| Compound | Symmetry | System | Functional | Remark | Result | measured |
|---|---|---|---|---|---|---|
| Mo3S5Se | Cm | freestanding sheet, layer count 2 | vdW-DF-cx | doubtful | E_vac − E_VBM 5.2 eV | - |
| Mg2Zn3O5 | R3m | Ga substituting for Zn (site 3 of 3), 16.7% Ga | PBEsol | - | a-axis lattice constant 3.249 Å; c-axis length 39.54 Å; average nearest-neighbor distance at the 4-coordinate dopant site 1.963 Å; relative variation of the volume per atom 1.498 % | - |
| Ag2CuSn | Pmn21 | (100) face, 9.2 Å thin film | MACE-MPA-0 (machine-learned potential) | - | surface formation energy 0.6 J/m² | - |
| Pt5S4Se6 | P1 | neutral platinum monovacancy (V_Pt) (site 4 of 5), 30-atom cell, chemical potentials of the pure elements | PBE+D3(BJ) | - | formation energy E_f 2.9 eV | - |
| CdLa2Pd2 | P4/mbm | (101) face, 5.3 Å thin film | PBEsol | - | electron work function 2.9 eV | - |
| GeSSeSn | Pm | - | GLLB-SC | - | computed direct band gap 1.538 eV | - |
| Al3NiPtRh | C2 | gold-on-nickel substitution (Au_Ni), site fraction 1/4 | PBEsol | - | a-axis lattice constant 4.268 Å; lattice parameter b 12.82 Å; c-axis length 2.951 Å; average nearest-neighbor distance at the 8-coordinate dopant site 2.660 Å; relative variation of the volume per atom 2.498 % | - |
| InSb7 | Im-3m | - | PBE | - | electronic DOS in a window of about ±0.4 eV centered on the Fermi energy 0.595 states/eV per atom; largest normal-mode wavenumber at the simulation cell's Brillouin-zone center 90.12 cm^-1 | - |
| zinc-blende aluminum arsenide | - | neutral interstitial copper atom (Cu_i), supercell size: 54 atoms, chemical potential limit: As-rich | MACE-MPA-0 (machine-learned potential) | - | formation energy E_f 1.0 eV | - |
| GeSi5 | C2/m | - | PBE | - | a-axis lattice constant 6.751 Å; lattice parameter b 11.69 Å; c-axis length 6.750 Å; ρ 2.817 g/cm3; average nearest-neighbor distance 2.375 Å; angle β between the conventional lattice vectors a and c 109.5 degrees | - |
| fergusonite YNbO4 | C2/c | (110) surface, 4.8 Å film | optB88-vdW | - | computed bandgap 3.7 eV | YNbO4 (C2/c): optical gap = 4.4 eV (at an unstated temperature, from Tauc plots of transmittance, on a single crystal) |
| Sn4S3Se5 | Pm | sheet, 2 layers | PET-OMAD-S+D3(BJ) (machine-learned potential) | - | energy of cleavage 0.6 J/m² | - |
| AlCo2Fe | P4/mmm | - | PBE | - | net spin moment 1.2 μB/atom | AlCo2Fe (Heusler, Fm-3m): saturation moment per atom = 1.24 μB |
| MnCo2Ge | Fm-3m | (110) surface, 6.0 Å film | PBE | - | electronic DOS in a window of about ±0.2 eV centered on the Fermi energy 0.866 states/eV per atom; DOS spin polarization near EF 7.28 %; max. atomic spin moment ms 3.307 Bohr magnetons | - |
| Heusler GaLiPd2 | Fm-3m | neutral gallium monovacancy (V_Ga), 32-atom host supercell | PBEsol | - | average outward breathing displacement of the defect's nearest neighbours -0.029 Å; max. displacement of host atoms 0.029 Å | - |
| HfN3Ti2 | I4/mmm | - | vdW-DF-cx | - | electronic DOS in a window of about ±0.2 eV centered on the Fermi energy 0.373 states/eV per atom | - |
| GeO4Ti | Cmmm | (010) face, 13.0 Å thin film | SevenNet-l3i5 (machine-learned potential) | - | surface formation energy 0.7 J/m² | - |
| C4Hf3W | R-3m | neutral tungsten monovacancy (V_W), 32-atom cell, chemical potentials of the pure elements | PBEsol | doubtful: it includes the strain energy of another functional's geometry | formation energy E_f 4.9 eV | - |
| potassium hexachlorotellurate | Fm-3m | - | PET-OMAD-S+D3(BJ) (machine-learned potential) | - | formation energy from the elements -1.4 eV per atom | - |
| B1 rubidium fluoride | - | (001) face, 8.6 Å thin film | PBE | - | computed direct band gap 4.832 eV | bulk RbF (NaCl structure, Fm-3m): band gap = 10.3 eV |
| stishovite (silica) | P42/mnm | (110) face, 11.9 Å thin film | PBE | - | E_vac − E_VBM 8.0 eV | SiO2 (amorphous): ionisation energy = 9.4 eV |
| NbP2Ta | Cm | - | RPBE | doubtful: it includes the strain energy of another functional's geometry | formation energy from the elements -0.9 eV per atom | - |
| Ca8Cl15S | Cm | middle dopant–dopant configuration | r2SCAN+D3(BJ)-ATM | doubtful: the cells may differ in a second way, such as a distortion that only some of them made, so their differences needn't come from the stated change | computed max. energy gap near EF 2.877 eV; computed E_LUMO − E_HOMO 2.877 eV | - |
| In2AlPSb2 | Cm | - | PBEsol | doubtful: the gap is so narrow that the bands may be inverted | electron effective mass m* 0.04 m₀ | - |
| CaFe2P2 | I4/mmm | (100) surface, 5.7 Å film | LDA | - | electronic DOS in a window of about ±0.2 eV centered on the Fermi energy 0.886 states/eV per atom; DOS spin polarization near EF -39.88 %; max. atomic spin moment ms 0.437 Bohr magnetons | - |
| Al2AsIn2P2Sb | Pmm2 | - | PBE | - | bulk modulus B0 59 GPa | - |
| V2Cl2FBr3 | - | sheet | r2SCAN+rVV10 | - | net spin moment 0.5 μB/atom | - |
| AlAsGaN | P2221 | - | PET-OMAD-S (machine-learned potential) | - | formation energy from the elements -0.4 eV per atom | - |
| Cu2O4Pd | C2/c | neutral palladium monovacancy (V_Pd), 28-atom host supercell | r2SCAN | doubtful: the moment doesn't fit the electron count, so bands are partly filled on this k-mesh | computed E_LUMO − E_HOMO 0.000 eV | - |
| tetragonal zirconia | - | (101) face, 11.8 Å thin film | HSE06@PBE | - | computed direct band gap 5.837 eV | ZrO2 (tetragonal, P42/nmc): smallest direct gap = 5.87 eV (film, nanostructure, 5 nm layers in Al2O3 nanolaminate, Al2O3 absorption subtracted, optical transmission and reflection) |
| GeSc2Se2Te2 | Imm2 | (100) surface, 5.6 Å film | PET-OMAD-S+D3(BJ) (machine-learned potential) | - | surface formation energy 0.5 J/m² | - |
| SnGeSb2Te5 | Cm | (010) surface, 6.1 Å film | r2SCAN | - | computed direct band gap 0.621 eV | - |